Simulation summary

## ordered Ge₀.₁₂₅Si₀.₈₇₅ in Pm, no. 6, shear strain of +1.5% between the [010] and [100] directions
LDA results
strain energy: 0.682 meV atom⁻¹
tangential stress: 0.710 GPa

## HfZr₂N₃ in I4/mmm, no. 139
PBE results
remark: doubtful: it includes the strain energy of another functional's geometry
E − E(Cmcm ordering): -3.358 meV atom⁻¹

## Ge3Sn in P3m1
GFN1-xTB (tight binding) results
remark: without LO-TO splitting
highest-frequency Γ mode without LO–TO splitting: 239 cm^-1

## ordered Hf₀.₅Zr₀.₅N in P4/mmm, no. 123
PBEsol results
mean atomic volume: 11.6 A^3/atom

## CrTiHfN₃ in Imm2, no. 44, -1% isotropic strain within the (001) plane
BLYP results
net magnetic moment μ: 0.31 μB per atom

## ordered MgS₀.₂₅Se₀.₂₅Te₀.₅ in R3m, no. 160
PET-OMAD-S (machine-learned potential) results
min. optical phonon freq. at Γ (imag. as negative): 29.55 cm^-1

## SnSi4Ge5 in Imm2, +1.5% shear strain between [001] and [100]
PBE results
strain energy: 0.978 meV atom⁻¹
tangential stress: 0.897 GPa

## marcasite-type OsP₂ in Pnnm, no. 58
PBEsol results
theoretical smallest direct gap: 1.133 eV

## CsCl-type MgY
WC results
DOS within ~0.2 eV of EF: 1.249 states/eV per atom
average band velocity magnitude at EF: 2.794 10⁵ m/s
orientationally averaged unscreened plasma frequency: 3.676 eV
ρ0λ averaged over transport directions: 11.62 10⁻¹⁶ Ω m²

## Ba₂SnO₄ in I4/mmm, no. 139
CHGNet 0.3.0 (machine-learned potential) results
arithmetic mean of the Voigt and Reuss shear moduli: 39.89 GPa
aggregate Young's modulus Y (VRH): 104.3 GPa
C11: 156.4 GPa
C12: 46.14 GPa
C13: 65.57 GPa
C33: 147.8 GPa

## wurtzite BSb
GW (G0W0@PBE) results
theoretical smallest direct gap: 1.761 eV

## SiBr4 in P21/c, at 1 GPa
r2SCAN+D3(BJ) results
mean atomic volume: 30.3 A^3/atom
lab value: SiBr4 (P21/c) at ambient pressure: volume 33.91 Å³/atom (147 K, diffraction)

## TaWMo₂S₈ in P3m1, no. 156
MACE-MPA-0 (machine-learned potential) results
remark: doubtful: it includes the strain energy of another functional's geometry
formation energy per atom: -0.88 eV per atom

## FeS in Pnma, no. 62
PET-OMat-S (machine-learned potential) results
energy difference ΔE with respect to the P63/mmc phase: -54.99 meV atom⁻¹

## InGaO₃ II, -1% isotropic strain within the (0001) plane
PET-OMAD-S (machine-learned potential) results
mean atomic volume: 11.5 A^3/atom
lab value: unstrained InGaO3 (P63/mmc): volume 11.42 Å³/atom (diffraction)

## ordered Cd₀.₆₂₅Zn₀.₃₇₅S in Cm, no. 8
PBE results
crystal density: 4.440 g/cm³
mean nearest-neighbor separation: 2.437 angstrom
a-axis length: 26.67 angstrom
lattice parameter b: 4.046 angstrom
c-axis length: 7.062 angstrom
interaxial angle β in the conventional cell: 95.32 deg

## NaMnP in P4/nmm, no. 129, -1% isotropic strain within the (100) plane
SevenNet-0 (machine-learned potential) results
mean atomic volume: 16.8 A^3/atom

## Li₂GeTeO₆ in R3, no. 146, +1% isotropic strain within the (0001) plane
PET-OMat-S (machine-learned potential) results
mean atomic volume: 9.9 A^3/atom

## PbAl₂HfO₆ in R32, no. 155
LDA results
theoretical smallest direct gap: 3.093 eV

## PbMgFeH₆ in F-43m, no. 216
HSEsol results
theoretical smallest direct gap: 2.480 eV

## LiNd₂AgAs₄ in P-4m2, no. 115
PET-OMat-S (machine-learned potential) results
min. optical phonon freq. at Γ (imag. as negative): -110.5 cm^-1

## GeZrO₄ in Cmmm, no. 65
MACE-MPA-0 (machine-learned potential) results
remark: without LO-TO splitting
highest-frequency Γ mode without LO–TO splitting: 742 cm^-1
lab value: GeZrO4 (I41/a): highest zone-centre phonon 802 cm⁻¹ (powder, Raman spectroscopy)

## ordered Sb₂S₁.₅Se₀.₅Te, nanosheet
SCAN results
theoretical electronic band gap: 0.78 eV

## GeSSe, nanosheet, uniaxial strain of +2.4% in the sheet plane, transverse to the shortest primitive vector
PBE results
remark: without LO-TO splitting
highest-frequency Γ mode without LO–TO splitting: 346 cm^-1

## MgBiVO5 in P21/c
PBEsol results
mean atomic volume: 13.9 A^3/atom

## MnFePdNi₅ in P4/mmm, no. 123, -0.8% isotropic strain within the (100) plane
PBEsol results
c-axis length: 7.022 angstrom
crystal density: 9.414 g/cm³
mean nearest-neighbor separation: 2.454 angstrom
minimum distance from Mn to its nearest neighbors: 2.533 angstrom
distance from manganese to the furthest atom in its first coordination sphere: 2.591 angstrom
strain along the (100) plane normal: 0.868 %

## In₂Ga₃AlSb₆ in P3m1, no. 156, +0.5% isotropic strain within the (0001) plane
r2SCAN results
remark: doubtful
c-axis length: 21.89 angstrom

## LaYSc₂O₆ in P4/mmm, no. 123
PBEsol results
mean atomic volume: 12.8 A^3/atom

## ordered Ge₁.₅Si₁.₅N₄ in C2, no. 5
PET-OMat-S (machine-learned potential) results
remark: without LO-TO splitting
highest-frequency Γ mode without LO–TO splitting: 894 cm^-1

## ordered Ga₀.₇₅Al₀.₂₅P₀.₇₅As₀.₂₅ in P3m1, no. 156
PBEsol results
theoretical smallest direct gap: 1.018 eV

## PdNi₃Si₄ in Pm, no. 6
MACE-MPA-0 (machine-learned potential) results
formation energy per atom: -0.50 eV per atom

## CsCl-type LuAu, +1% isotropic strain within the (001) plane
LAK results
mean atomic volume: 22.4 A^3/atom
lab value: unstrained LuAu (Pm-3m): volume 21.35 Å³/atom (diffraction)